rhombohedral SnSbAs2 (No. 160)
functional: BEEF-vdW
volume: 28.0 Å³ per atom

CaBiAsO6 (P312)
functional: revTPSS
calculated smallest direct gap: 1.903 eV

triclinic CuFeBr2I2 (No. 1), +2% (001) biaxial strain, out-of-plane dimension fixed
functional: HSE03
magnetic moment: 0.00 μB per atom

NaLaIn2I6 (R3), -4.5% uniaxial strain along [0001]
functional: AM05
hole mass (harmonic mean over directions): 1.611 m_e

orthorhombic Mo3Al3Co2 (No. 25)
functional: MACE-MPA-0 (machine-learned potential)
lowest optical phonon at the zone centre (negative if imaginary): -81.87 cm⁻¹

Fe3Co (Immm)
functional: PBEsol
volume: 11.1 Å³ per atom

trigonal CsGeSbCl6 (No. 149), cell parameters taken from CsGeSbBr6
functional: PBEsol
remark: doubtful: it relaxed to a cell whose proportions differ from the given one's by over 8%
bulk modulus: 7 GPa

monoclinic C12Cl8N4S2 (No. 12), P = 2 GPa
functional: r2SCAN+D3(BJ)
volume: 15.0 Å³ per atom

rhombohedral Y3ScO6 (No. 148), +4.5% strain applied along the [0001] axis
functional: LDA (VWN)
calculated smallest direct gap: 4.239 eV

rhombohedral Cs3Rb2CuBiSb (No. 160), P = 4 GPa
functional: HSE06
electron effective mass: 0.47 electron masses

monoclinic CoTeCl (No. 11)
functional: B3LYP
calculated band gap: 2.02 eV

triclinic Sr4Ca4Mg3Ag (No. 1), P = 2 GPa
functional: r²SCAN
remark: doubtful: the cells may differ in a second way, such as a distortion that only some of them made, so their differences needn't come from the stated change
density of states within about 0.4 eV of the Fermi level: 0.878 states/eV per atom

GaB3N4 (Imm2), at 4 GPa
functional: r2SCAN+D3(BJ)
lattice constant a: 2.632 Å
lattice constant b: 12.30 Å
lattice constant c: 4.725 Å
density: 3.434 g/cm³
mean distance to the nearest neighbour: 1.495 Å
shortest distance from B to its first shell of neighbours: 1.345 Å

Cs2RbLaF6 (Fm-3m)
functional: SOGGA
formation energy: -3.22 eV per atom

trigonal Nb3CrAl2B2 (No. 156)
functional: PET-OMat-S (machine-learned potential)
formation energy: -0.31 eV per atom

monoclinic Ba3Al2In4 (No. 12)
functional: HISS
volume: 32.2 Å³ per atom

trigonal Na2LiCoH6 (No. 164)
functional: PBEsol
shear modulus (Hill average): 16.19 GPa
Young's modulus (Hill average): 38.80 GPa
elastic constant C11: 56.82 GPa
elastic constant C12: 11.62 GPa
elastic constant C13: -3.53 GPa

monoclinic PtV2S6 (No. 12), P = 6 GPa
functional: r2SCAN+D3(BJ)
density of states within about 0.2 eV of the Fermi level: 0.168 states/eV per atom

Cr3Ir13 (Amm2)
functional: PBEsol+DMFT
largest lasting moment of a d shell in the paramagnet: 0.680 μB
largest instantaneous moment of a d shell: 2.178 μB
mass enhancement of the quasiparticles: 1.240

cubic CuAg7 (No. 225)
functional: GFN1-xTB (tight binding)
lowest optical phonon at the zone centre (negative if imaginary): 51.69 cm⁻¹

tetragonal TaNbSe (No. 107)
functional: HSE03
calculated band gap: 0.00 eV

hexagonal Y2TiLi6 (No. 191)
functional: PBEsol+SOC
remark: doubtful
magnetic moment: 0.00 μB per atom

La2Ni3MnGa4 (P-4m2)
functional: PBEsol+SOC
magnetic moment: 0.27 μB per atom

monoclinic CrWP8 (No. 5)
functional: LAK
density of states within about 0.2 eV of the Fermi level: 0.082 states/eV per atom

monoclinic barium orthovanadate (Ba3V2O8) (No. 12)
functional: PBEsol
remark: doubtful: it relaxed to a cell whose proportions differ from the given one's by over 8%
volume: 15.5 Å³ per atom
experimental value: Ba3V2O8 (R-3m): volume 15.70 Å³/atom (diffraction)

ReFeGe (P63/mmc), on the lattice of MnFeGe
functional: WC
density of states within about 0.2 eV of the Fermi level: 1.265 states/eV per atom
spin polarisation near the Fermi level: -7.60 %
largest spin moment on one atom: 1.445 μB

rhombohedral BaLi4Sb2 (No. 166)
functional: HSE06
lattice constant a: 4.754 Å
lattice constant c: 26.31 Å
density: 3.952 g/cm³
mean distance to the nearest neighbour: 2.899 Å

Mn4AlC2As (P-6m2), spins ferromagnetic
functional: PBEsol
density of states within about 0.2 eV of the Fermi level: 0.567 states/eV per atom
spin polarisation near the Fermi level: -28.49 %
largest spin moment on one atom: 1.655 μB

monoclinic NaCrHfTe4 (No. 8)
functional: r²SCAN
lattice constant a: 15.78 Å
lattice constant b: 4.052 Å
lattice constant c: 6.921 Å
density: 5.772 g/cm³
mean distance to the nearest neighbour: 2.856 Å
β of the conventional cell: 96.71 °

monoclinic molybdenum tetrabromide (MoBr4) (No. 12), +1.6% strain applied along the [001] axis
functional: PBEsol+DMFT
largest lasting moment of a d shell in the paramagnet: 0.809 μB
largest instantaneous moment of a d shell: 1.882 μB
mass enhancement of the quasiparticles: 1.669

orthorhombic carbon disulfide (CS2) (No. 60), P = 6 GPa
functional: r2SCAN+D4
volume: 18.8 Å³ per atom

tetragonal GeSi3 (No. 115)
functional: MACE-MPA-0 (machine-learned potential)
elastic constant C44: 59.31 GPa
Poisson's ratio (Hill average): 0.260
Vickers hardness (empirical estimate): 6.897 GPa
longitudinal speed of sound in a polycrystal: 6.750 km/s
transverse speed of sound in a polycrystal: 3.844 km/s
elastic Debye temperature: 460.6 K